According to HSE06 hybrid DFT, rhombohedral Au1 La1 O2 [R-3m] has a computed bandgap energy of 3.73 eV.
At the r²SCAN+D4 level, trigonal Te [P3121] shows a computed bandgap energy of 0.40 eV. Measurements on it find a band gap of 0.33 eV.
At the HSE06 hybrid DFT level, InAl(BO3)2 [R-3] shows a computed bandgap energy of 6.00 eV.
According to HSE06 hybrid DFT, orthorhombic C1 Cl1 N1 [Pmmn] has a computed bandgap energy of 7.27 eV.
According to HSE06 hybrid DFT, SrHfF6 [Fm-3m] has a computed bandgap energy of 9.26 eV.
According to HSE06 hybrid DFT, hexagonal Cs1 Rb1 Te2 [P-6m2] has a computed bandgap energy of 1.32 eV.
At the HSEsol level, tetragonal Cs1 Cu1 Mo1 Se4 [I-4] shows a computed bandgap energy of 1.74 eV.
At the r²SCANh level, orthorhombic Cu1 Dy1 S2 [Pnma] (remark: 4f levels left out) shows a computed bandgap energy of 2.54 eV.
At the r²SCAN+U level, rhombohedral Co1 Fe1 La1 O6 Sr1 [R3] shows a computed bandgap energy of 0.25 eV.
At the r2SCAN meta-GGA level, orthorhombic Be2 Zr1 [Imma] shows a computed bandgap energy of 0.00 eV.
According to DD-r²SCANH, triclinic H1 Na1 O5 Si2 [P1] has a computed bandgap energy of 9.48 eV.
At the DD-RSH-CAM with spin-orbit coupling level, orthorhombic Br3 Ca1 Tl1 [Pnma] shows a computed bandgap energy of 5.55 eV.
At the HSE06 hybrid DFT level, tetragonal Ba2 Na2 O5 Sn1 [P4/mmm] shows a computed bandgap energy of 3.34 eV.
According to HSE06 hybrid DFT, monoclinic O3 Sb1 Ta1 [C2/m] has a computed bandgap energy of 1.47 eV.
According to r²SCAN+rVV10, NdTmS3 [P21/m] (remark: 4f levels left out) has a computed bandgap energy of 0.87 eV.
According to r²SCAN+rVV10, Ag5SbS4 [Cmc21] has a computed bandgap energy of 1.04 eV. Experimentally, it has a band gap of 1.6 eV (stephanite).
According to HSE06 hybrid DFT, infinite-layer SrFeO2 has a computed bandgap energy of 1.79 eV.
According to r²SCAN+U, tetragonal F6 Fe1 Mn1 [P4/mmm] has a computed bandgap energy of 0.00 eV.
According to r2SCAN meta-GGA, monoclinic As1 Cr1 Se3 V3 [Pm] has a computed bandgap energy of 0.10 eV.
According to DD-r²SCANH with spin-orbit coupling, CsKPt3Se4 [Fmm2] has a computed bandgap energy of 2.12 eV.
According to HSE06 hybrid DFT, hexagonal O2 Pd1 [P63mc] has a computed bandgap energy of 2.53 eV.
At the HSE06 hybrid DFT level, tetragonal Ag1 Al2 Na1 S4 [I-4] shows a computed bandgap energy of 3.58 eV.
According to HSE06 hybrid DFT, RaHfO3 [Pm-3m] has a computed bandgap energy of 5.22 eV.
At the HSE06 hybrid DFT level, orthorhombic K2 Pd1 Sb2 [Cmcm] shows a computed bandgap energy of 0.00 eV.